tetragonal ordered Sr3In0.5Al0.5 (I4/mmm) by PBEsol => bulk modulus 18 GPa
ZrTiN (Pmmn) by MACE-MPA-0 (machine-learned potential) => bulk modulus 142 GPa
monoclinic O5Ru2 (C2/m) by PBEsol => bulk modulus 132 GPa
tetragonal Si2WZr2 (P4/mbm) by PBEsol => bulk modulus 184 GPa
tetragonal BaNaNb2O6 (P4/mmm) by PBEsol => bulk modulus 190 GPa
tetragonal GeMg2O8Zn4 (I4/mmm) by rigid-ion Morse (force field) => bulk modulus 156 GPa
CdO (Fm-3m) by PBEsol => bulk modulus 146 GPa; vs observed: bulk modulus = 150 GPa (powder, high-pressure X-ray diffraction)
YSc2Te4 (C2/m) by PBEsol => bulk modulus 46 GPa
monoclinic O6Sb2Zn3 (P2_1/c) by SevenNet-0+D3(BJ) (machine-learned potential) => bulk modulus 26 GPa
TiW5PtAl (Pmm2) by EAM (force field) => bulk modulus 258 GPa
monoclinic AlGaIn4Se6 (Cm) by PET-OMAD-S+D3(BJ) (machine-learned potential) => bulk modulus 36 GPa
tetragonal ScTa8 (I4/mmm) by PET-OMAD-S (machine-learned potential) => bulk modulus 148 GPa
RbSrCl2Br (P4/mbm) by PET-OMAD-S (machine-learned potential) => bulk modulus 21 GPa
monoclinic Ag2FeS2Se2Sn (Pc) by PET-OMat-S (machine-learned potential) (remark: not the ground state) => bulk modulus 49 GPa
monoclinic Cd2SSe5Te2Zn6 (Cm) by PET-OMat-S (machine-learned potential) => bulk modulus 49 GPa
tetragonal PdPt2Si2 (P4/mbm) by PBEsol => bulk modulus 217 GPa
monoclinic CoCu3NiRuW2 (C2/m) by r²SCAN => bulk modulus 232 GPa
Hf2Au3 (I4/mmm) by PET-OMat-S (machine-learned potential) => bulk modulus 144 GPa
orthorhombic IrRuScZr (Imm2) by PBEsol => bulk modulus 191 GPa
Zr5Se5O3 (Cm) by MACE-MPA-0 (machine-learned potential) => bulk modulus 62 GPa
monoclinic Hf2N3Zr2 (C2/m) by PET-MAD-S 1.6 (machine-learned potential) => bulk modulus 192 GPa
tetragonal Ag2BeCl4 (I-42m) by GFN1-xTB (tight binding) => bulk modulus 26 GPa
tetragonal CuNiP2Sr (I-4m2) by PBEsol => bulk modulus 107 GPa
Al5P4Sb (Imm2) by GFN1-xTB (tight binding) => bulk modulus 71 GPa